Computed values

Ga2HfO3 in I4/mmm by r2SCAN -> mean atomic volume 12.2 Å^3/atom
Y4GaN5 in P2/m by r2SCAN -> mean atomic volume 14.2 Å^3/atom
VBS3 in R-3 by r2SCAN+rVV10 -> mean atomic volume 17.2 Å^3/atom
Ga2B in P2/m by r2SCAN -> mean atomic volume 15.7 Å^3/atom
Mn2Ni3Si3 in P21/m, spin polarization neglected by r2SCAN -> mean atomic volume 11.1 Å^3/atom
InMoO6 in P2 by r2SCAN+rVV10 -> mean atomic volume 15.2 Å^3/atom
BaMnCrO6 in Pc by r2SCAN+U -> mean atomic volume 14.1 Å^3/atom
Mg2HfGeO6 in P21/c, spin polarization neglected by r2SCAN -> mean atomic volume 12.1 Å^3/atom
SrAg3GaSe4 in I222 by r2SCAN -> mean atomic volume 23.6 Å^3/atom
TaV3O8 in C2 by r2SCAN+U -> mean atomic volume 10.5 Å^3/atom
HfTi2O6 in Pca21 by r2SCAN -> mean atomic volume 10.7 Å^3/atom
CrSnSe2 in I4/mmm by r2SCAN -> mean atomic volume 26.2 Å^3/atom
ordered Sn0.375Ge0.625 in I-42m by r2SCAN -> mean atomic volume 27.2 Å^3/atom
MgHf2Ta2C2 in R-3m by r2SCAN -> mean atomic volume 15.9 Å^3/atom
GeS2 in Pca21 by r2SCAN+rVV10 -> mean atomic volume 23.3 Å^3/atom [observed: GeS2 (I-42d): volume = 22.88 Å³/atom (diffraction)]
Mg2AlCr2F15 in P1 by r2SCAN+U -> mean atomic volume 12.9 Å^3/atom
Al2ZrS5 in P21/m by r2SCAN+rVV10 -> mean atomic volume 22.0 Å^3/atom
Ba2GaF7 in C2/c, spin polarization neglected by r2SCAN+U -> mean atomic volume 15.5 Å^3/atom
V3Mn5NiGa3 in I-4m2 by r2SCAN -> mean atomic volume 13.5 Å^3/atom
Li6O2(O2) in C2 by r2SCAN -> mean atomic volume 8.3 Å^3/atom
CuMgV2O6 in Pca21 by r2SCAN+U -> mean atomic volume 11.3 Å^3/atom
ZnRh2SnO6 in Cm by r2SCAN+rVV10 -> mean atomic volume 11.3 Å^3/atom
WSi2O7 in Pa-3 by r2SCAN+rVV10 -> mean atomic volume 14.1 Å^3/atom
MgIn2SiN4 in P42/nnm by r2SCAN -> mean atomic volume 13.2 Å^3/atom
ZnNbF6 in P-1 by r2SCAN -> mean atomic volume 12.5 Å^3/atom
HfMo2O5 in P-1 by r2SCAN -> mean atomic volume 11.2 Å^3/atom
ScAs3S6 in P-1 by r2SCAN+rVV10 -> mean atomic volume 22.6 Å^3/atom
CrTi2O6 in P42/mnm by HSE06 -> mean atomic volume 10.0 Å^3/atom
anti-Ruddlesden-Popper Ca4Sb2O in I4/mmm by r2SCAN+rVV10 -> mean atomic volume 25.2 Å^3/atom [observed: volume = 25.53 Å³/atom (diffraction)]
Sn2Ge2Sb5 in P-3m1 by r2SCAN+rVV10 -> mean atomic volume 28.4 Å^3/atom
Li4Rh2B in I4/mmm by r2SCAN -> mean atomic volume 16.3 Å^3/atom
Ti3RuGa2Ge3 in P21 by r2SCAN -> mean atomic volume 16.6 Å^3/atom